DFT results

We ran Boltzmann equation in PET-MAD, on a structure that the potential relaxed and DFT didn't on orthorhombic InCd<sub>2</sub>PS<sub>2</sub> in Cmc2<sub>1</sub> (temperature: 300) and found that its average lattice thermal conductivity at room temperature from the Boltzmann transport equation with a machine-learned potential is 10.68 W/m-K, its BTE-calculated κ<sub>latt</sub> in the direction of easiest heat flow at room temperature (ML interatomic potential) is 12.45 W/m-K, its smallest eigenvalue of κ<sub>lat</sub> (ML potential, phonon BTE, T = 300 K) is 8.69 W/m-K, its lattice thermal conductivity anisotropy ratio κ<sub>max</sub>/κ<sub>min</sub> at room temperature (BTE, machine-learned potential) is 1.43, its orientation-averaged phonon thermal conductivity at room temperature excluding phonon-isotope scattering (BTE with MLIP force constants) is 10.96 W/m-K and its avg. phonon linewidth/frequency (300 K, BTE, ML potential) is 0.80 %.
We ran r²SCAN+rVV10 on half-Heusler BiRhHf and found that its calculated direct band gap is 0.60 eV.
We ran AMSET (on HSE06's bands) on tetragonal MgCeSbN in P4/nmm and found that its photodiode electron mobility μ<sub>n</sub> is 2.3 cm²/Vs and its μ<sub>p</sub> in the photodiode is 139.1 cm²/Vs.
We ran r2SCAN meta-GGA on monoclinic Mn<sub>2</sub>LiB<sub>7</sub> (001) in Pm (no spin) and found that its surface energy per unit area is 1.71 J/m².
In experiments on ZnO (P63mc), the thermal conductivity is 42 W/(m K) (in the basal plane, 295 K, time-domain thermoreflectance). We ran HSE06 hybrid DFT on wurtzite ZnO in P6<sub>3</sub>mc (temperature: 300) and found that its phonon thermal conductivity in the direction of highest conductivity at room temperature from HSE06 Boltzmann transport calculations is 58.63 W/m-K, its average lattice thermal conductivity without isotope scattering at room temperature from the Boltzmann transport equation using HSE06 is 62.93 W/m-K, its Γ<sub>4ph</sub>/Γ<sub>total</sub> of heat-carrying modes (300 K, BTE, HSE06) is 12.0 %, its phonon mean free path at 50% cumulative lattice thermal conductivity at room temperature (BTE, HSE06) is 189.3 nm, its lattice contribution to the a-axis thermal conductivity at room temperature (HSE06 + BTE) is 55.74 W/m-K and its b-axis lattice thermal conductivity at room temperature (HSE06, phonon BTE) is 55.74 W/m-K.
Measurements on Sn (I41/amd) find a shear modulus of 18 GPa (tetragonal, 298 K) and a Young's modulus of 50 GPa (β). When beta-Sn in I41/amd is calculated with r2SCAN meta-GGA, the modulus of elasticity in shear is 25 GPa and the tensile modulus is 66 GPa.
When orthorhombic CuPt<sub>9</sub>CsSiAs<sub>2</sub> in Amm2 is calculated with r2SCAN meta-GGA, the mass per unit volume is 13.79 g/cm³, the ΔE vs. competing phases is 37 meV/atom, the atomisation energy per atom is 5.12 eV/atom and the electronic density of states at the Fermi level N(E<sub>F</sub>) is 0.67 per eV per atom.
We ran r2SCAN meta-GGA on the (001) surface of Ir3Ga4Al in P-4n2 and found that its work function Φ is 4.40 eV.
When delafossite CuAlO2 in R-3m (temperature: 500) is calculated with Boltzmann equation in r²SCAN, the isotropic average of the lattice thermal conductivity tensor at 500 K (Boltzmann transport, r2SCAN meta-GGA) is 31.55 W/m-K, the worst-direction phonon thermal conductivity k<sub>ph</sub> at 500 K (Boltzmann transport, r2SCAN) is 29.52 W/m-K, the lattice thermal conductivity anisotropy ratio κ<sub>max</sub>/κ<sub>min</sub> at 500 K (BTE, r2SCAN) is 1.21, the mean phonon Γ/ω at 500 K (r2SCAN BTE) is 4.07 % and the coherence fraction κ<sub>C</sub>/(κ<sub>P</sub> + κ<sub>C</sub>) at 500 K from r2SCAN BTE calculations is 0.87 %.
We ran r2SCAN meta-GGA on Nd2LuGa5O12 in I41/acd and found that its mass per unit volume is 6.95 g/cm³ and its ΔE vs. competing phases is 5 meV/atom.
When cubic MoVLaBaO<sub>6</sub> in F-43m is calculated with r2SCAN meta-GGA, the ΔH<sub>f</sub> is -2.90 eV/atom.
When hexagonal Hf<sub>8</sub>S in P-62m is calculated with r2SCAN meta-GGA, the net spin moment is 0.00 μB/atom.